Simulation summary

In5As3Sb2 (I-4m2) | PET-OMAD-S (machine-learned potential) | formation enthalpy: -0.13 eV per atom
LaOH (P4/nmm) | SevenNet-l3i5 (machine-learned potential) | formation enthalpy: -2.22 eV per atom
Ta2PdS6 (C2/m), 2D sheet, 1 layer thick | rev-vdW-DF2 | formation enthalpy: -0.91 eV per atom
BiSbSeTe2 (R3m) | PET-OMat-S (machine-learned potential) (remark: doubtful: it includes the strain energy of another functional's geometry) | formation enthalpy: -0.18 eV per atom
Pt2Si (P-62m) | PBEsol | formation enthalpy: -0.67 eV per atom [expt.: Pt2Si (I4/mmm): formation enthalpy -190 kJ/mol (298.15 K, calorimetry)]
SnSiGe4N8 (C2/m) | RPBE (remark: doubtful: it includes the strain energy of another functional's geometry) | formation enthalpy: 0.21 eV per atom
CoRuAl2 (P4/mmm) | PW91 (remark: doubtful: it includes the strain energy of another functional's geometry) | formation enthalpy: -0.60 eV per atom
B8P3N5 (Cm) | SevenNet-l3i5 (machine-learned potential) (remark: doubtful: it relaxed to a cell whose proportions differ from the given one's by over 8%) | formation enthalpy: -0.47 eV per atom
β-disodium disulfide | PW91 (remark: doubtful: it includes the strain energy of another functional's geometry) | formation enthalpy: -0.86 eV per atom [expt.: formation enthalpy -1.03 eV/atom (powder, 298.15 K, experimental value quoted from the National Bureau of Standards tables)]
Sn4Ge3 (C2/m) | PBEsol | formation enthalpy: 0.14 eV per atom
alpha-germanium monoselenide, 2D sheet, 1 layer thick | MACE-MPA-0 (machine-learned potential) (remark: doubtful: it includes the strain energy of another functional's geometry) | formation enthalpy: -0.21 eV per atom
Bi5SbSe9, 2D sheet | PET-OMAD-S (machine-learned potential) | formation enthalpy: -0.35 eV per atom
Mg3ZnSiGeO8 (P3m1) | vdW-DF | formation enthalpy: -2.44 eV per atom
2H-AuAlO2 (P6_3/mmc) | PBE | formation enthalpy: -1.89 eV per atom
WSTe (R3m), 2D sheet, 1 layer thick | PET-MAD-S 1.6 (machine-learned potential) (remark: doubtful: it includes the strain energy of another functional's geometry) | formation enthalpy: -0.42 eV per atom
Li9Bi2Sb (Immm) | PBEsol | formation enthalpy: -0.60 eV per atom